Simulation summary

TiV₂N (P4/nmm) was studied in DFT (r2SCAN), where its volume equals 11.6 Å³ per atom.

wurtzite ZnTe (P63mc) was studied in Stillinger-Weber (force field), where its volume equals 28.4 Å³ per atom. Measurements on it find a volume of 27.59 Å³/atom (diffraction).

Within PET-OMat-S (machine-learned potential), PbRuO₃ (Pnma) (at a pressure of 8 GPa) is found to have a volume of 12.1 Å³ per atom.

IrInF₆ (R3̄m) was studied in hybrid DFT (HSE06), where its volume equals 20.2 Å³ per atom.

Within DFT (LDA), PuNi₅ (P6/mmm) is found to have a volume of 12.5 Å³ per atom. Measurements on it find a volume of 13.62 Å³/atom (diffraction).

Within r2SCAN+D3(BJ), Lu₂OIBr (C2/m) is found to have a volume of 25.8 Å³ per atom.

Within MACE-MPA-0 (machine-learned potential), GaAl₄N₂P₃ (I4̄m2) is found to have a volume of 15.9 Å³ per atom.

Within HSEsol, ordered Cd₀.₂Hg₀.₈Se₀.₆S₀.₂Te₀.₂ (C222₁) ((010) plane strained biaxially by +1%) is found to have a volume of 28.7 Å³ per atom.

Within SevenNet-l3i5 (machine-learned potential), NiFe (R3̄m) is found to have a volume of 11.3 Å³ per atom. As measured, NiFe (P4/mmm) has a volume of 11.49 Å³/atom (diffraction).

Within PBE0, Na2AlBSe4 (I-4) is found to have a volume of 22.9 Å³ per atom.

Within DFT (PBEsol), Co6Al (R-3) (at 3 GPa) is found to have a volume of 10.7 Å³ per atom.

CoIrPt₄Al₈ (C2/m) ((010) plane strained biaxially by -0.8%) was studied in hybrid DFT (HSE06), where its volume equals 14.6 Å³ per atom.

Within r2SCAN+rVV10, ScBN₂ (P6̄m2) is found to have a volume of 10.2 Å³ per atom.

Ti₅CrMn₆ (Immm) (at a pressure of 2.5 GPa) was studied in DFT (PBEsol), where its volume equals 12.2 Å³ per atom.

Within DFT (PBEsol), Nb5Te4 (I4/m) is found to have a volume of 21.2 Å³ per atom. In the lab, it shows a volume of 21.63 Å³/atom (diffraction).

ordered Zr₀.₅Ti₀.₅PdCuAl (P4̄m2) was studied in DFT (PBEsol), where its volume equals 14.8 Å³ per atom.